Calculated properties

Calculations on tetragonal MnPt4 [I4/m] with r2SCAN meta-GGA yield a lattice constant a of 6.202 Å, a lattice constant c of 3.950 Å, a density of 18.26 g/cm³, a mean distance to the nearest neighbour of 2.751 Å and a mean distance from Mn to its 12 nearest neighbours of 2.778 Å.
With r2SCAN meta-GGA, we obtain for tetragonal Sc2RuPd [P4/mmm] a lattice constant a of 3.254 Å, a lattice constant c of 6.415 Å, a density of 7.272 g/cm³ and a mean distance to the nearest neighbour of 2.783 Å.
With DFT (PBEsol), we obtain for orthorhombic RaAu2Cl6 [Immm] a lattice constant a of 5.085 Å, a lattice constant b of 6.152 Å, a lattice constant c of 15.81 Å, a density of 5.589 g/cm³ and a mean distance to the nearest neighbour of 2.448 Å.
Calculations on trigonal Al5BN6 [P31m] (+1% [0001] uniaxial strain) with r2SCAN meta-GGA yield a lattice constant a of 5.227 Å, a lattice constant c of 4.876 Å, a density of 3.307 g/cm³, a mean distance to the nearest neighbour of 1.766 Å, a shortest distance from B to its first shell of neighbours of 1.615 Å and a longest distance from B to its first shell of neighbours of 1.646 Å.
With r2SCAN meta-GGA, we obtain for monoclinic YSc2In2N5 [Cm] (+3% isotropic strain within the (001) plane) a lattice constant a of 11.20 Å, a lattice constant b of 3.390 Å, a lattice constant c of 8.001 Å, a density of 6.095 g/cm³, a mean distance to the nearest neighbour of 2.250 Å and a shortest distance from Sc to its first shell of neighbours of 2.188 Å.
With r2SCAN meta-GGA, we obtain for monoclinic Ga3AlN3As [Pm] a lattice constant a of 5.476 Å, a lattice constant b of 3.352 Å, a lattice constant c of 5.890 Å, a density of 5.423 g/cm³, a mean distance to the nearest neighbour of 2.006 Å and a β of the conventional cell of 90.53 °.
Calculations on monoclinic LiSeSbS [Pm] with DFT (PBEsol) yield a lattice constant a of 3.976 Å, a lattice constant b of 3.970 Å, a lattice constant c of 5.586 Å, a density of 4.515 g/cm³, a mean distance to the nearest neighbour of 2.550 Å and a β of the conventional cell of 90.70 °.
Calculations on monoclinic ordered Sc0.5Ga0.5N [P2/m] with HSE06 hybrid DFT yield a lattice constant a of 5.313 Å, a lattice constant b of 3.091 Å, a lattice constant c of 7.572 Å, a density of 5.717 g/cm³, a mean distance to the nearest neighbour of 2.138 Å and a β of the conventional cell of 90.94 °.
Calculations on monoclinic Be3ZnSeTe3 [Pm] (-1% isotropic strain within the (100) plane) with HSE06 hybrid DFT yield a lattice constant a of 6.946 Å, a lattice constant b of 3.946 Å, a lattice constant c of 6.873 Å, a density of 5.175 g/cm³, a mean distance to the nearest neighbour of 2.368 Å and a shortest distance from Se to its first shell of neighbours of 2.298 Å.
With r2SCAN meta-GGA, we obtain for cubic La7In [Fm-3m] a lattice constant a of 10.30 Å, a density of 6.612 g/cm³ and a mean distance to the nearest neighbour of 3.641 Å.
Calculations on orthorhombic SO2 [Aea2] with r2SCAN+D3(BJ) (remark: doubtful) yield a lattice constant a of 5.902 Å, a lattice constant b of 5.831 Å and a lattice constant c of 6.059 Å. Experimentally, it has a = 6.07, b = 5.94, c = 6.14 Å (143 K, diffraction, on the paper's own axes).
Calculations on rhombohedral CsSbCl6 [R-3] (-2.4% isotropic strain within the (0001) plane) with r2SCAN meta-GGA yield a lattice constant a of 9.506 Å, a lattice constant c of 9.083 Å, a density of 3.276 g/cm³, a mean distance to the nearest neighbour of 2.553 Å, a shortest distance from Cl to its first shell of neighbours of 2.392 Å and a longest distance from Cl to its first shell of neighbours of 2.392 Å.